Simulation summary

Experiment gives Na3Sb (hexagonal, Na3As type, P63/mmc) a band gap of 1.1 eV (n-type). Within DFT (PBEsol), cubic Na$_3$Sb (+2.25% biaxial strain in (001), no Poisson relaxation) is found to have a calculated lowest direct band-gap energy E$_{dir}$ of 0.323 eV.

Within DFT (r2SCAN), tetragonal Ga$_2$NbTi (P4/mmm) is found to have an electron-phonon resistivity at 300 K of 17.3 μΩ·cm.

Within hybrid DFT (HSE06), tetragonal NbTiHfGe (P4mm) is found to have a Debye characteristic temperature from elastic data of 298.2 K.

MnFeIn2 (Fm-3m) was studied in DFT (r2SCAN) (remark: without LO-TO splitting), where its top zone-centre optical mode equals 188 cm^-1.

triclinic Na$_2$AsPS$_4$ (P1) (ε_[001] = +2%, uniaxial) was studied in TASK, where its calculated band gap E$_g$ equals 2.19 eV.

tetragonal Sr$_2$Br$_3$Cl (P-4m2) was studied in PET-OMAD-S (machine-learned potential), where its cell volume per atom equals 31.3 Å3/atom.

Within hybrid DFT (HSE06), Mg2GeO4 (Fd-3m) (+3% uniaxial strain along [001]) is found to have a wavenumber of the lowest-lying optical phonon at the Brillouin zone centre (negative if imaginary) of 195.9 cm^-1.

trigonal RhAgTl$_2$H$_6$ (P-3m1) was studied in HISS, where its cell volume per atom equals 14.3 Å3/atom.

Within AM05, trigonal Al$_8$P$_4$As$_3$Sb (P3m1) is found to have a CBM effective mass of 0.38 m_e.

Within DFT (r2SCAN), tetragonal In$_4$CuRh$_3$ (P4/mmm) is found to have a cell volume per atom of 16.5 Å3/atom.

Within DFT-LDA, trigonal Zn$_2$Hg$_4$S$_3$Se$_3$ (P3m1) (biaxial ε$_∥$ = -1.5%, (0001) plane) is found to have a cell volume per atom of 24.0 Å3/atom.

Sc7GaN8 (P4/mmm) was studied in DFT (PBEsol), where its elastic stiffness constant C$_{44}$ equals 163.4 GPa, its Hill-averaged Poisson ratio equals 0.202, its aggregate compressional wave velocity V$_P$ equals 9.482 km/s, its transverse elastic wave velocity in the polycrystal equals 5.797 km/s and its Debye characteristic temperature from elastic data equals 857.8 K.

tetragonal Rb$_2$AsCl$_5$ (I4mm) was studied in DFT (r2SCAN) (remark: doubtful), where its CBM effective mass equals 0.86 m_e.

Within rev-vdW-DF2, rhombohedral ZrSe$_2$ (R-3m) (biaxial ε$_∥$ = -0.75%, (0001) plane) is found to have a cell volume per atom of 25.8 Å3/atom.

tetragonal NbZrSi$_2$As$_2$ (P4mm) (using the TiNbSi$_2$As$_2$ cell parameters) was studied in r²SCAN+SOC, where its calculated band gap E$_g$ equals 0.00 eV.

Mg4InGaP2N8 (Pm) was studied in DD-RSH-CAM, where its calculated lowest direct band-gap energy E$_{dir}$ equals 4.467 eV.

When KTaO3 (Pm-3m) is measured, the smallest direct gap is 4.15 eV (295 K, spectroscopic ellipsometry). KTaO3 (Pm-3m) was studied in r²SCAN0, where its calculated lowest direct band-gap energy E$_{dir}$ equals 5.248 eV.

monoclinic NbBaSbO$_6$ (Cm) was studied in DFT (PBEsol), where its calculated band gap E$_g$ equals 2.92 eV.

Within DFT (r2SCAN), zincblende MgSe is found to have a cell volume per atom of 26.2 Å3/atom.

Cd2SrWO6 (C2/m) was studied in DFT (PBEsol), where its ε$_∞$ (isotropic average) equals 5.493 and its directionally averaged long-wavelength refractive index equals 2.344.

Within DFT (r2SCAN), cubic Sn$_3$Rh$_4$Nb$_4$Sb (P-43m) (biaxial ε$_∥$ = -1%, (111) plane) (remark: without LO-TO splitting) is found to have a top zone-centre optical mode of 229 cm^-1.

orthorhombic AlGa$_2$ScN$_4$ (Pmm2) was studied in hybrid DFT (HSE06), where its calculated lowest direct band-gap energy E$_{dir}$ equals 3.958 eV.

trigonal AlIn$_2$NSb$_2$ (P3m1) (at p = 6 GPa) was studied in r²SCAN+rVV10, where its near-Fermi-level density of states (DOS, window half-width ≈ 0.2 eV) equals 0.165 states/eV per atom.

Within rVV10, trigonal V$_2$S$_3$Te (P3m1) (using the Ge$_2$S$_3$Te cell parameters) is found to have a net spin moment of 0.36 μB per atom.

rhombohedral Al$_3$PdTi$_2$ (R-3m) was studied in MS1, where its near-Fermi-level density of states (DOS, window half-width ≈ 0.2 eV) equals 0.498 states/eV per atom, its spin polarization near the Fermi level equals -8.29 % and its largest local magnetic moment (spin contribution) equals 0.859 μ_B.

Within r²SCAN+D4, orthorhombic CdSiPBi (I2$_1$2$_1$2$_1$) (ε_[010] = +2.4%, uniaxial) is found to have a cell volume per atom of 26.5 Å3/atom.

tetragonal V$_2$LuLaO$_8$ (I-4m2) (biaxial ε$_∥$ = -0.5%, (001) plane) was studied in r²SCAN+rVV10, where its cell volume per atom equals 13.7 Å3/atom.

AlGaIn2Sb3As (P1) ((001) plane strained biaxially by -2%) was studied in PBEsol0, where its elastic strain energy equals 6.612 meV per atom and its half-trace of the in-plane stress tensor (compression negative) equals -1.852 GPa.

Within hybrid DFT (HSE06), orthorhombic BiAuOS (Cmme) is found to have a cell volume per atom of 18.4 Å3/atom.

orthorhombic SnCa$_2$Te$_3$ (Immm) was studied in WC (remark: doubtful: it includes the strain energy of another functional's geometry), where its E$_{form}$ equals -1.18 eV per atom.

Within PET-MAD-S 1.6 (machine-learned potential), rhombohedral GeSi$_7$C$_2$ (R3m) is found to have a G$_{VRH}$ of 68.34 GPa, a Young's modulus E in the Hill approximation of 169.5 GPa, an elastic stiffness constant C$_{11}$ of 183.4 GPa, an elastic stiffness constant C$_{12}$ of 49.23 GPa, an elastic stiffness constant C$_{13}$ of 65.55 GPa and an elastic stiffness constant C$_{33}$ of 273.9 GPa.

trigonal Sc$_3$SbBi$_2$ (P-3m1) was studied in hybrid DFT (HSE06), where its bulk modulus B equals 67 GPa.